Calculated properties

compound  symmetry  case  functional  remark  calculated band gap [eV]  measured
As₃Ga₂In  Pm, monoclinic  Pm-type order, 50% pairs of dissimilar atoms  r²SCAN  -  0.4  -
ordered CdTe₀.₅Se₀.₅  P-4m2, tetragonal  biaxial ε∥ = -3%, (001) plane  HSE  -  1.2  -
Si₁₁Sn  R3, rhombohedral  -  LAK  -  0.9  -
ideal β-cristobalite germanium(IV) oxide  Fd-3m, cubic  biaxial ε∥ = +1%, (110) plane  AM05  -  1.9  unstrained GeO2 (rutile, P42/mnm): band gap = 4.68 eV (10 K, optical absorption)
O₄TiW  Pmn2₁, orthorhombic  -  GGA-PBE  -  0.0  -
Ag₆InSn  P4/mmm, tetragonal  biaxial ε∥ = -4.5%, (001) plane  r²SCAN+D3(BJ)  -  0.0  -
strontium zirconium trioxide  Pm-3m, cubic  at 5 GPa  GGA-PBE  -  3.4  -
NiPd  P-6m2, hexagonal  biaxial ε∥ = -0.75%, (10-10) plane  LDA  -  0.0  -
Co₂IrTi  P4/mmm, tetragonal  biaxial ε∥ = +1%, (110) plane  GGA-PBEsol  -  0.0  -
Ge₄HfSi₄Ti₂Zr  C222, orthorhombic  -  WC  -  0.0  -
Y4GaSb  R-3m  -  GGA-PBEsol  -  0.0  -
CaH₄MgO₄  -  free-standing 2D crystal  GGA-PBE  -  3.4  -
Ba₂LaO₆Ru  P-1, triclinic  +2% uniaxial strain parallel to [100]  HSE06@PBE  -  2.2  -
LiS₆SbTi₂  R3, rhombohedral  -  PBE0  doubtful: the k-points may have missed a band edge, or a crossing of bands  1.7  -
ordered W₀.₅Mo₀.₅Se₂  P-6m2, hexagonal  -  GW (G₀W₀@PBE)  doubtful  1.2  W0.5Mo0.5Se2 (monolayer, P63/mmc): optical gap = 1.63 eV (monolayer, 12 K, photoluminescence)
Bi2AlSbTe6  -  sheet  GGA-PBEsol  -  0.7  -
monoclinic zirconium(IV) oxide  -  at 7.5 GPa  HSE06@PBE  -  6.0  ZrO2 (P21/c) at ambient pressure: band gap = 5.5 eV
fluorite-type LaH2  Fm-3m  -0.75% uniaxial strain along [001]  GGA-PBE  -  0.0  unstrained LaH2 (Fm-3m): band gap = 0 eV (a metal, no gap)
BGaNP  P-6m2, hexagonal  cell parameters taken from AlBNP  LDA  doubtful: the gap is so narrow that the bands may be crossed or inverted  0.1  -
Sc4AlInN6  C2  -  r²SCAN  -  1.5  -
AsClLaRb  R3m, rhombohedral  biaxial ε∥ = -1%, (0001) plane  HSE06@PBE  -  2.5  -
AgAu₂Sn  P-6m2, hexagonal  biaxial ε∥ = -2%, (0001) plane  LAK  -  0.0  -
HfVAlC  P-3m1  P-3m1 order with 25% unlike pairs  optB88-vdW  -  0.0  -
GeSi₄Sn  Imm2, orthorhombic  biaxial ε∥ = +1.5%, (001) plane  GW (G₀W₀@PBEsol)  -  0.5  -